DFT results

Compound & Symmetry & Method & V/N [Å3/atom] & observed \\
\hline
Hf3Co2Cu2Sb4 & P-4m2, No. 115 & DFT-r2SCAN & 20.0 & - \\
RbAuAl2Te4 & C2/c, No. 15 & DFT-r2SCAN & 36.6 & - \\
Ga3BN4 & Cm, No. 8 & DFT-HSE06 & 9.9 & - \\
PbBiO2Cl & Pnma, No. 62 & r2SCAN+rVV10 & 19.3 & PbBiO2Cl (Cmcm): volume = 19.49 Å³/atom (diffraction) \\
Li4CuAgSb2 & I-42d, No. 122 & r2SCAN+rVV10 & 16.6 & - \\
CdSnP2 & Pna21, No. 33 & DFT-r2SCAN & 25.5 & - \\
GeSb2O5 & Cmc21 & PBE0 & 14.7 & - \\
La2BiV2O8(PO4) & C2/c, No. 15 & DFT-r2SCAN & 12.9 & - \\
BaZrO3 & I4/mcm, No. 140 & DFT-HSE06 & 14.7 & BaZrO3 (Pm-3m): volume = 14.73 Å³/atom (diffraction) \\
Rb3KBa4Ti4Nb4O24 & R3m & DFT-PBEsol & 13.0 & - \\
Ga4SnGeTe2 & I-42m, No. 121 & r2SCAN+rVV10 & 27.8 & - \\
LiSr3CeMgCd4As7 & R3m, No. 160 & DFT-PBEsol & 24.7 & - \\
Ba12CoHf10TaO36 & R3m, No. 160 & r2SCAN+rVV10 & 14.4 & - \\
FeB2P3O12 & C2, No. 5 & r2SCAN+U & 10.7 & - \\
LaBiBr6 & P-6, No. 174 & DFT-r2SCAN & 32.0 & - \\
MgBe2Si2 & P-3m1, No. 164 & r2SCAN+rVV10 & 15.1 & - \\